compound & space group & case & method & remark & result & measured \\
\hline
SrHg3F8 & Pm-3m & - & LDA & - & incompressibility 119 GPa & - \\
Ca2AuPd & P4/mmm & - & r2SCAN+SOC & - & formation energy per atom -0.75 eV per atom & - \\
Zn$_{2}$Hf$_{2}$S$_{5}$O & P1, No. 1 & - & GGA-PBEsol & - & direction-averaged optical dielectric constant 8.492; polarization-averaged long-wavelength refractive index 2.914 & - \\
Ag2ZnSiS4 & I-4 & +1.6% uniaxial strain along [110] & HISS & without LO-TO splitting & ω$_{max}$(Γ) 524 cm^-1 & - \\
ordered Cu$_{2}$Al$_{0.5}$Ga$_{0.5}$S$_{3}$ & Cm, No. 8 & +2.4% biaxial strain in the (001) plane, other dimensions held & HSE06 & - & calculated energy band gap 0.00 eV & - \\
SnSTe & P6$_{3}$mc, No. 186 & - & HSE06 & - & electronic DOS in a window of about ±0.2 eV centered on the Fermi energy 0.183 states/eV per atom & - \\
HfRuI$_{2}$Br$_{4}$ & C2/m, No. 12 & - & GLLB-SC & doubtful & calculated energy band gap 2.49 eV & - \\
A15 Fe & - & - & HSE12 & - & cell volume per atom 12.9 Å^3/atom & Fe (Im-3m): volume 11.77 Å³/atom (300 K, diffraction) \\
Ba2CdS3 & Immm & - & GGA-PBEsol & - & cell volume per atom 27.5 Å^3/atom & Ba2CdS3 (Pnma): volume 27.77 Å³/atom (diffraction) \\
Al4CO4 & Cmc21 & - & optB88-vdW & - & calculated direct gap E$_{g}$,dir 4.037 eV & - \\
In$_{3}$Al$_{2}$AsN$_{2}$P$_{2}$ & Cm, No. 8 & - & r²SCAN & - & calculated energy band gap 0.00 eV & - \\
NbPtGe & P6$_{3}$mc, No. 186 & - & HSE06 & - & calculated energy band gap 0.00 eV & NbPtGe (Pnma): band gap 0 eV (metallic, no gap) \\
Ga4Al3PAs6 & R3m & +3% uniaxial strain along [0001] & GFN1-xTB (tight binding) & - & cell volume per atom 23.2 Å^3/atom & - \\
ordered Mg$_{0.2}$Zn$_{0.8}$Se$_{0.6}$Te$_{0.4}$ & R3m, No. 160 & - & GGA-PBEsol & - & lowest ω$_{opt}$(Γ) (< 0 if imaginary) 25.66 cm^-1 & - \\
W$_{3}$Ta & R$\bar{3}$m, No. 166 & on the lattice of W3Fe & HISS & - & calculated energy band gap 0.00 eV & - \\
MoVC & P2$_{1}$/m, No. 11 & - & GAM & - & formation energy per atom 0.00 eV per atom & - \\